TiNb2MoCo8 (space group P-4m2), +1% biaxial strain in the (100) plane by GGA-PBE → volume 12.6 Å³/atom
cubic LaIn3 (space group Pm-3m) by PBE+D3 → volume 26.8 Å³/atom
tetragonal CaC2 (space group I4/mmm) by r²SCAN → volume 15.9 Å³/atom; vs expt.: CaC2 (P-1): volume 16.32 Å³/atom (diffraction)
orthorhombic GaAl2N3 (space group C222), at 5 gigapascals by GGA-PBEsol → volume 10.5 Å³/atom